1. CsMnI3 (cesium manganese iodide) (P6_3/mmc, No. 194), under biaxial strain of +1% in the (0001) plane: PBEsol magnetic moment per atom 0.00 μ_B/atom
2. FeMnSb (P4/nmm, No. 129): r2SCAN magnetic moment per atom 0.00 μ_B/atom
3. Eu2InZn2 (P4/mbm, No. 127): PBE+U magnetic moment per atom 2.93 μ_B/atom
4. FeNiPdPt (Pmm2, No. 25), under biaxial strain of +3.6% in the (001) plane: PBE magnetic moment per atom 1.13 μ_B/atom
5. Au3Mn2Rh3 (P-4m2, No. 115): LDA (VWN) magnetic moment per atom 0.93 μ_B/atom
6. KO2V (P4/mmm, No. 123): PBEsol magnetic moment per atom 0.50 μ_B/atom
7. Cu3Li4NbO8 (C2/m, No. 12): revPBE magnetic moment per atom 0.00 μ_B/atom
8. Ni3O6S (R3, No. 146): r2SCAN (remark: not the ground state) magnetic moment per atom 0.60 μ_B/atom
9. CaCu5-type Co5Y, -0.75% strain applied along the [0001] axis: PBEsol magnetic moment per atom 1.14 μ_B/atom; vs expt.: unstrained Co5Y (P6/mmm): saturation moment per atom = 1.388 μB
10. MgCd2MnS4 (Pm), +5.4% shear strain between [100] and [001]: PBE magnetic moment per atom 0.62 μ_B/atom
11. FePd9 (P-6m2, No. 187), in the FeCo9 lattice: PBE magnetic moment per atom 0.28 μ_B/atom
12. AsCrK (P4/nmm, No. 129): LDA magnetic moment per atom 0.00 μ_B/atom
13. Ni (Im-3m): PBE magnetic moment per atom 0.57 μ_B/atom; vs expt.: Ni (bcc, Im-3m): saturation moment per atom = 0.52 μB (film, grown on GaAs(100), thickness up to 3.5 nm)
14. S6Sn2V (P-3m1, No. 164), at 3 GPa: r2SCAN+rVV10 magnetic moment per atom 0.11 μ_B/atom
15. Fe4La3O12Y (Im-3m, No. 229), in the La3YAl4O12 lattice: PBEsol magnetic moment per atom 0.53 μ_B/atom
16. MnS (Cmc21), -2.25% uniaxial strain along [100]: revPBE magnetic moment per atom 0.00 μ_B/atom